Calculated properties

When NiWO4 in P2/c is calculated with r2SCAN+U, with HSE06's ε∞, the highest vibration at Γ, with the longitudinal shift is 902 cm⁻¹ and the largest principal refractive index is 2.30.
We ran r2SCAN+U on 21R-Ba7Ca2Mn5O20 and found that its volume is 14.2 Å³/atom.
When tetragonal ordered Hg0.5Zn0.5S in I-42d is calculated with DFT-r2SCAN, the volume is 22.5 Å³/atom.
When orthorhombic magnesium cobaltite in Cmcm is calculated with DFT-r2SCAN, the density is 5.74 g/cm³, the energy above competing phases is 131 meV/atom and the cohesive energy is 4.92 eV/atom.
When AlSiS3 in C2/m is calculated with DFT-r2SCAN, the energy of formation is -0.92 eV/atom.
When CoPt3 in Cmmm (double counting: fixed, bands: pbesol, kelvin: 600) is calculated with PBEsol+DMFT at 600 K with a fixed double counting, the resistivity's change with a tenth of the assumed scattering rate is 48 %.
When cubic MgHf4S8 in F-43m is calculated with r2SCAN+rVV10, from the optical spectrum, the plasma energy of the free electrons is 2.91 eV.
When cubic V2TcFe in Fm-3m is calculated with G₀W₀@r2SCAN, the lifetime of electrons at 2 eV by G0W0 is 5.0 fs, the inelastic mean free path of electrons at 2 eV by G0W0 is 1.0 nm, the inelastic mean free path of electrons at 5 eV by G0W0 is 1.1 nm, the lifetime of holes at 2 eV by G0W0 is 8.2 fs and the inelastic mean free path of holes at 2 eV by G0W0 is 2.6 nm.
We ran DFT-r2SCAN on tetragonal ordered In0.25Ga0.75N in I-42m (temperature: 300) and found that its lattice thermal conductivity along c at 300 K by the Boltzmann equation in r2SCAN is 81.84 W/(m K). In experiments on In0.25Ga0.75N (alloy, P63mc), the thermal conductivity is 2.8 W/(m K) (film, 608 nm, 295 K, time-domain thermoreflectance).
We ran DFT-r2SCAN on cubic Mg6NiC3 in Ia-3 and found that its net moment is 0.20 μB/atom.
We ran DFT-HSE06 on SrGaP in Pnma and found that its calculated band gap is 0.74 eV.
We ran AMSET (on r2SCAN's bands) on rhombohedral Lu3InO6 in R-3 (wavelength: 193, thickness: 1200, diameter: 40, bias: 3, gap: HSE06, bands: semilocal) and found that its mobility of electrons in the photodiode is 128.6 cm²/(V s) and its mobility of holes in the photodiode is 4.5 cm²/(V s).
We ran Boltzmann equation in PET-MAD, on a structure that the potential relaxed and DFT didn't on K2NiF4-type barium orthostannate (temperature: 300) and found that its mean lattice thermal conductivity at 300 K by the Boltzmann equation in a learned potential is 6.46 W/(m K), its lattice thermal conductivity in its best direction at 300 K by the Boltzmann equation in a learned potential is 6.96 W/(m K), its lattice thermal conductivity in its worst direction at 300 K by the Boltzmann equation in a learned potential is 5.47 W/(m K), its ratio of the best direction's lattice thermal conductivity to the worst's at 300 K by the Boltzmann equation in a learned potential is 1.27, its mean lattice thermal conductivity with one isotope of each element at 300 K by the Boltzmann equation in a learned potential is 6.50 W/(m K) and its mean width of the phonons, as a share of their frequency, at 300 K by the Boltzmann equation in a learned potential is 2.20 %.
When MgPd3O7 in R-3 is calculated with DFT-r2SCAN, the energy above competing phases is 66 meV/atom.
We ran DFT-r2SCAN on B2 osmium monosilicide and found that its bulk modulus is 319 GPa.
When trigonal yttrium titanium tantalate in P3 is calculated with r2SCANh, the electronic permittivity is 4.37, the lowest optical vibration at Γ is 39 cm⁻¹ and the highest vibration at Γ, with the longitudinal shift is 779 cm⁻¹.
We ran Meep, on r2SCAN on TaWB2 in Pmc21 and found that its contrast of the mask's dense lines is 96.2 % and its mask's difference in best focus between two pitches is 5.6 nm.
When monoclinic CaThTa2O8 in C2 is calculated with DFT-PBEsol, the shear modulus is 66 GPa and the Young's modulus is 172 GPa.
When the (130) surface of MgHf2N3 in Immm is calculated with DFT-r2SCAN, the surface energy is 1.53 J/m2.
When tetragonal Sm2SbSi6N11 in P4bm is calculated with DFT-r2SCAN (remark: 4f levels left out), the calculated band gap is 2.75 eV.
We ran strained cells' stresses (r2SCAN+rVV10) on monoclinic Se8S in P2/c (temperature: 600, bands: hse06, carriers: electrons, doping: 19) and found that its longitudinal modulus, as AMSET was given it is 30 GPa.
When orthorhombic GdBiCr2O6 in Pmn21 is calculated with DFT-HSE06, the calculated band gap is 3.79 eV.
We ran r2SCAN+rVV10 on the (111) surface of Cs3In5Cl12 in Im-3m (remark: perhaps lowered by a distortion) and found that its surface energy is 0.10 J/m2.
We ran DFT-r2SCAN on hexagonal DyCuAl in P-62m and found that its density is 7.45 g/cm³, its energy above competing phases is -50 meV/atom and its states at Fermi level is 0.59 per eV per atom.